Calculated properties

Calculations on Mg2NF (R-3m) with mTASK yield a calculated band gap of 3.5 eV.
With mBEEF, we obtain for K$_{2}$TiTeO$_{6}$ (Fm$\bar{3}$m) a calculated band gap of 1.7 eV.
Calculations on Sc$_{4}$C$_{2}$SbP (P$\bar{6}$m2) with HISS yield a calculated band gap of 0.0 eV.
Calculations on ordered Sc$_{0.4}$In$_{0.4}$Al$_{0.2}$N (R3m) (at 4 GPa) with vdW-DF yield a calculated band gap of 1.8 eV.
With r2SCAN+D3(BJ)+SOC, we obtain for ordered Cd$_{0.4}$Hg$_{0.2}$Zn$_{0.4}$S (R3m) a calculated band gap of 1.1 eV.
With hybrid DFT (HSE06), we obtain for MnIn$_{2}$S$_{2}$Se$_{2}$ (P1) a calculated band gap of 2.0 eV.
With HSE12, we obtain for the lead zinc sulfide Pb$_{5}$ZnS$_{6}$ (P$\bar{3}$m1) (on the lattice of Pb5CdS6) a calculated band gap of 1.0 eV.
With GW (G₀W₀@PBEsol), we obtain for hexagonal Li$_{3}$P (at 12 GPa) a calculated band gap of 1.1 eV.
Calculations on the palladium platinum silver sulfide PdPt$_{3}$Ag$_{2}$S$_{6}$ (C2/m) with hybrid DFT (HSE06) yield a calculated band gap of 1.2 eV.
Calculations on ordered Ga$_{0.75}$Al$_{0.25}$P$_{0.5}$As$_{0.5}$ (Pmm2) (at 1.5 GPa) with DD-r2SCANH yield a calculated band gap of 2.0 eV.
Calculations on zinc-blende MgTe with SCAN yield a calculated band gap of 3.0 eV. As measured, it has a band gap of 3.4 eV (zincblende, direct, low temperature).
Calculations on the cobalt aluminum silicide Co$_{2}$Al$_{3}$Si (Pn$\bar{3}$m) with DFT (LDA) yield a calculated band gap of 0.0 eV.
Calculations on the rubidium silver telluride RbAgTe (P6$_{3}$/mmc) with GW (G₀W₀@HSE06) yield a calculated band gap of 1.6 eV.
With hybrid DFT (HSE06), we obtain for ordered Na$_{0.5}$Li$_{0.5}$HSe (P1) a calculated band gap of 3.8 eV.
Calculations on the cobalt germanide CoGe (Pnma) with hybrid DFT (HSE06) yield a calculated band gap of 0.0 eV. Experiment gives CoGe (P213) a band gap of 0 eV (metallic, no gap).
Calculations on the lanthanum palladium silicide LaPd$_{2}$Si (R$\bar{3}$m) with PBEsol+DMFT yield a calculated band gap of 0.0 eV.
With hybrid DFT (HSE06), we obtain for CaRh2Zn2B (P4/mmm) a calculated band gap of 0.0 eV.
Calculations on Na2PtI6 (R-3) (-1.5% uniaxial strain along [11-20]) with HSEsol yield a calculated band gap of 1.7 eV.
Calculations on Ba$_{2}$La$_{4}$SO$_{7}$ (R3m) (+4.5% biaxial strain in the (0001) plane, other dimensions held) with DFT (PBEsol) yield a calculated band gap of 3.2 eV.
Calculations on NBrCl (P-1) (+0.8% biaxial strain in the (100) plane) with DFT (LDA) yield a calculated band gap of 1.8 eV.
Calculations on RbAlPH (P63mc) with DD-RSH-CAM yield a calculated band gap of 3.4 eV.
Calculations on Y2ZrN3 (P-3m1) (at 12 GPa) with hybrid DFT (HSE06) yield a calculated band gap of 0.0 eV.
With mBEEF, we obtain for the sodium gold fluoride NaAuF$_{6}$ (R$\bar{3}$m) (at 1.5 GPa) a calculated band gap of 2.5 eV.
Calculations on HfTiAl2 (Cmmm) with rMS-RPBEl yield a calculated band gap of 0.0 eV.